Calculated properties

- cubic intermetallic Co2FeAl (Fm-3m, No. 225): r²SCAN+rVV10 density of states within about 0.4 eV of the Fermi level 0.365 states/eV per atom, spin polarisation near the Fermi level 0.28 %, largest spin moment on one atom 2.942 μB; vs measured: CoFe0.5Al0.5 (Pm-3m): ordered moment = 2.68 μB (film, 10 nm, for Fe, 300 K, XMCD sum rules)
- tetragonal intermetallic TiTaCo2 (P4/mmm, No. 123): MGGAC density of states within about 0.4 eV of the Fermi level 0.696 states/eV per atom
- NpSi3 (P4/mmm), neutral Si vacancy (site 2 of 2), 32-atom cell: r²SCAN+SOC density of states within about 0.4 eV of the Fermi level 0.687 states/eV per atom, largest spin moment on one atom 2.984 μB, largest orbital moment on one atom, in size 1.281 μB
- tetragonal intermetallic Mg2VNi9 (P4/mmm, No. 123), Ta_{V} center, site fraction 1/4: GAM (remark: doubtful: the average over energy may be far from the value at the Fermi level itself, and can even change the other way) density of states within about 0.4 eV of the Fermi level 0.980 states/eV per atom, spin polarisation near the Fermi level -44.04 %
- tetragonal intermetallic BaGa4 (I4/mmm, No. 139), Ca_{Ba} center, site fraction 1/5: HSE06 density of states within about 0.4 eV of the Fermi level 0.210 states/eV per atom
- tetragonal ordered SrPd2As1.5Sb0.5 (P-4m2, No. 115), neutral Sb_{Pd} center (site 1 of 3), 30-atom host supercell: mBEEF density of states within about 0.4 eV of the Fermi level 0.420 states/eV per atom
- hexagonal hafnium titanium gallium antimonide (Hf3Ti7Ga3Sb3) (P-62m, No. 189), neutral Sb_{Hf} center, 32-atom host supercell: HSE06 density of states within about 0.4 eV of the Fermi level 0.541 states/eV per atom
- BaMg6Ag4 (P-6m2): WC density of states within about 0.4 eV of the Fermi level 0.530 states/eV per atom
- cubic intermetallic IrCuAl2 (Fm-3m, No. 225), Zn_{Al} center, site fraction 1/16: r²SCAN+SOC density of states within about 0.4 eV of the Fermi level 0.357 states/eV per atom
- tetragonal barium iridium boride (BaIr2B2) (I4/mmm, No. 139), neutral Va_{B} center, 25-atom host supercell: r²SCAN+rVV10 density of states within about 0.4 eV of the Fermi level 0.371 states/eV per atom
- tetragonal intermetallic TaNb14Rh (P4/mmm, No. 123), neutral Va_{Nb} center (site 5 of 5), 32-atom host supercell: r2SCAN density of states within about 0.4 eV of the Fermi level 1.068 states/eV per atom
- hexagonal niobium aluminum carbide (Nb4AlC3) (P63/mmc, No. 194): HSE06 density of states within about 0.4 eV of the Fermi level 0.252 states/eV per atom